| crystal | symmetry | system | experiment | method | remark | result |
|---|---|---|---|---|---|---|
| half-Heusler lithium zinc arsenide | F-43m | - | - | PBEsol | - | VRH shear modulus G 44.01 GPa; E_VRH 106.2 GPa; elastic modulus C11 110.0 GPa; elastic modulus C12 35.58 GPa; elastic modulus C44 49.22 GPa |
| monoclinic ZnV2O6 (zinc metavanadate) | C2 | - | volume 11.07 Å³/atom (diffraction) | SevenNet-0 (machine-learned potential) | - | V/N 15 Å³/atom |
| trigonal Ga8Se7S | P3m1 | +1% (0001) biaxial strain, out-of-plane dimension fixed | - | PBE+D3(BJ) | - | E_strain 1.480 meV per atom; average in-plane stress (tensile positive) 1.139 GPa |
| CoAl4 | R-3m | - | - | EAM (force field) | doubtful: it relaxed to a cell whose proportions differ from the given one's by over 8% | minimum optical phonon frequency ω_min at the Γ point (imaginary modes negative) 78.34 1/cm |
| trigonal Hf4S7Se | P3m1 | - | - | PBE+D3(BJ) | - | E_form -1.7 eV atom⁻¹ |
| tetragonal intermetallic Fe4CoPtNi2 | P4/mmm | - | - | MACE-MPA-0 (machine-learned potential) | without LO-TO splitting | highest phonon wavenumber at q = 0 (without LO–TO splitting) 250 1/cm |
| NbSe2 (niobium diselenide) | - | free-standing 2D crystal | - | LDA | without LO-TO splitting | highest phonon wavenumber at q = 0 (without LO–TO splitting) 298 1/cm |
| hexagonal ZrCo6Ge3Si3 | P-6m2 | - | - | r2SCAN | - | E_form -0.3 eV atom⁻¹ |
| trigonal aluminum gallium nitride AlGa2N3 | P3m1 | - | - | PET-OMat-S (machine-learned potential) | without LO-TO splitting | highest phonon wavenumber at q = 0 (without LO–TO splitting) 735 1/cm |
| rocksalt hafnium carbide | Fm-3m | +2% [001] uniaxial strain | - | PBE | - | electronic DOS in a window of about ±0.2 eV centered on the Fermi energy 0.143 states/eV per atom; E_strain 6.911 meV per atom; uniaxial stress (tension positive) 8.572 GPa |
| tetragonal TiAl3 (titanium trialuminide) | P4/mmm | - | - | r2SCAN | without LO-TO splitting | highest phonon wavenumber at q = 0 (without LO–TO splitting) 299 1/cm |
| tetragonal barium lead titanium oxide BaPbTi2O6 | I4mm | - | - | LDA | doubtful | CBM effective mass 0.67 m_e |